DFT (r2SCAN) run on Ca2CdAs2 (Cm) finished: volume = 25 Å³ per atom [measured: volume = 25.00 Å³/atom (296 K, diffraction)]
DFT (r2SCAN) run on (0 1 0)-oriented La1 Rb1 S4 Si1 surface (No. 62) finished: γ_surf = 0.3 J m⁻²
DFT (r2SCAN) run on orthorhombic lithium gallium disulfide finished: heat of formation = -1.2 eV/atom
DFT (PBEsol) run on Ti5In2O2 (Imma) finished: G = 46 GPa, elastic modulus = 122 GPa
DFT (r2SCAN) run on (0 0 1)-oriented orthorhombic perovskite strontium hafnium oxide surface (No. 62) finished: γ_surf = 1.4 J m⁻²
DFT (r2SCAN) run on O1 S1 Zn2 (No. 122) finished: heat of formation = -1.2 eV/atom
hybrid DFT (HSE06) run on tricalcium disilicate (No. 14) finished: calculated minimum direct energy gap = 6.17 eV
r2SCAN with independent particles and HSE06's gap, at 589 nm run on K2TiO3 (Cmcm), gap: HSE06, wavelength: 589, thickness: 500 finished: refractive index at 589 nm (for photon energies below the direct gap) = 1.81, birefringence at 589 nm (if below the direct band gap) = 0.071
r2SCAN+rVV10 run on (1 0 0)-oriented Ca1 Si2 Zn2 surface (No. 12) finished: work function Φ = 4.3 eV
DFT (PBEsol) run on Cu1 Sb3 Ti2 (No. 115), face: (1 1 0) finished: E_surf of the energetically most favourable (110) termination = 0.92 J m⁻², (110) work function for the energetically most favorable termination = 4.58 eV
r2SCAN+rVV10 run on K2 N2 O5 (No. 8) finished: calculated density = 2.24 g/cm³, decomposition energy (negative if stable) = 25 meV atom⁻¹, E_coh = 3.91 eV/atom
RPBE run on ordered Ta₀.₁₈₇₅Nb₀.₈₁₂₅ (No. 38) finished: DFT-RPBE adsorption energy E_ads of H = -0.84 eV